DFT results

| Compound | Symmetry | System | experiment | Method | Remark | Result |
|---|---|---|---|---|---|---|
| InAl3Sb4 | Pmm2, orthorhombic | under uniaxial strain of -1.6% in the [100] direction | - | PBEsol+D3 | - | E_strain 1.830 meV/atom; uniaxial stress (tension positive) -1.229 GPa |
| KVOBr3Cl | P1 | - | - | rVV10 | - | elastic Debye temperature θ_D 193.1 K |
| MgZn3O4 | Pmmm, orthorhombic | in the MgCd3O4 lattice | MgZn3O4 (alloy, P63mc): band gap = 3.83 eV (film, optical absorption) | DFT-HSE06 | - | calculated E_g 1.8 eV |
| La2RuPd | Amm2, orthorhombic | - | - | r²SCAN+D3(BJ) | - | formation enthalpy -0.5 eV per atom |
| Sn3Pb2Si3 | P3m1, trigonal | (10-10) biaxial strain, ε = +1% | - | PET-MAD-S 1.6+D3(BJ) (machine-learned potential) | - | lowest optical-branch frequency at the BZ center (negative for an imaginary mode) 31.47 cm^-1 |
| FePdCu2 | P4mm | +2% uniaxial strain along [100] | - | DFT-r2SCAN | - | magnetic moment 0.8 Bohr magnetons per atom |
| Cu3Ti | Fm-3m | - | - | PET-OMat-S (machine-learned potential) | - | elastic stiffness constant C44 88.07 GPa; Poisson's ratio from the Hill-averaged bulk and shear moduli 0.375 |
| PbSnSSe | P2/m, monoclinic | (010) biaxial strain, ε_∥ = +1.6%, ε_⊥ = 0 | - | DFT-PBEsol | - | E_strain 5.405 meV/atom; average in-plane stress (tensile positive) 1.988 GPa |
| tricobalt nitride | P6322, hexagonal | (11-20) biaxial strain, ε_∥ = -2.25%, ε_⊥ = 0 | - | DFT-HSE06 | - | calculated E_g 0.0 eV |
| CdS | P3121 | - | - | DFT-PBEsol | doubtful: the cell may not be fully relaxed | average nearest-neighbor distance 2.542 angstrom; cell parameter a 4.017 angstrom |
| ScIr2In | Fm-3m, cubic | in the ScNi2In lattice | - | HISS | - | calculated E_g 0.0 eV |
| ZrNbCSi | P-3m1 | on the lattice of ZrNbCGe | - | DFT (LDA) | - | DOS within ~0.2 eV of E_F 0.388 states/eV per atom |